Calculated properties

Task: estimate the DFT (PBEsol) result for Rb2PbSe2 (Ibam).
Answer: electron effective mass 1.30 electron masses

Q: What does r2SCAN meta-GGA give for CaMgSb2 (I4/mmm)?
A: The elastic constant C44 is 21.58 GPa, the Poisson's ratio (Hill average) is 0.219, the longitudinal speed of sound in a polycrystal is 4.085 km/s, the transverse speed of sound in a polycrystal is 2.450 km/s and the elastic Debye temperature is 266.1 K.

Q: What does HSE06 hybrid DFT give for Ti12CO3N2 (Cmm2)?
A: The computed band gap is 0.0 eV.

Task: estimate the r2SCAN+D3(BJ)-ATM result for Zr2Pt2GaBi (I-42d) (+1% biaxial strain in the (110) plane).
Answer: hole mass (harmonic mean over directions) 0.428 m_e, energy relative to the unstrained cell 3.031 meV/atom and mean in-plane stress, positive in tension 2.253 GPa

Q: What does PET-OMat-S (machine-learned potential) give for K2TeBrCl5 (I4mm) (+2.4% uniaxial strain along [100])?
A: The energy relative to the unstrained cell is 0.669 meV/atom and the uniaxial stress, positive in tension is 0.262 GPa.

Q: What does HSEsol give for CrAs2Se6 (R3)?
A: The largest spin moment on one atom is 3.020 μB.

Q: What does DFT (PBEsol) give for RbLiTeBr4Cl2 (C2) (on the lattice of CsLiTeBr4Cl2)?
A: The bulk modulus is 8 GPa.

Q: What does DFT (PBEsol) give for Ir4CoAl5 (P4/mmm) (+1.2% biaxial strain in the (001) plane)?
A: The volume is 13 Å³ per atom.

Task: estimate the r2SCAN meta-GGA result for TlGeSbBr6 (P312).
Answer: formation energy -0.8 eV per atom

Task: estimate the PET-OMat-S (machine-learned potential) result for Co4Pt3Ni3 (P3m1).
Answer: elastic constant C44 50.97 GPa, Poisson's ratio (Hill average) 0.331, longitudinal speed of sound in a polycrystal 4.875 km/s, transverse speed of sound in a polycrystal 2.449 km/s and elastic Debye temperature 351.1 K

Task: estimate the r2SCAN meta-GGA result for WRh3 (I4/mmm).
Answer: bulk modulus 309 GPa

Q: What does r2SCAN+D3(BJ) give for SbSe (Imm2)?
A: The density of states within about 0.2 eV of the Fermi level is 0.043 states/eV per atom.

When CdSe0.8Te0.2 (alloy, P63mc) is measured, the band gap is 1.56 eV (film, optical absorption).
Q: What does HSE06 hybrid DFT give for Cd5Se4Te (I4/mmm)?
A: The computed band gap is 0.0 eV.

Q: What does PET-OMAD-S (machine-learned potential) give for Cs2InSb (P2_1/m) (+0.5% uniaxial strain along [010])?
A: The energy relative to the unstrained cell is 0.076 meV/atom and the uniaxial stress, positive in tension is 0.105 GPa.

Q: What does HSE06 hybrid DFT give for MgBe3S3Se (Pmm2)?
A: The computed band gap is 3.7 eV.

Q: What does r2SCAN+D3(BJ)-ATM give for C6H12S2 (P-1)?
A: The volume is 10 Å³ per atom.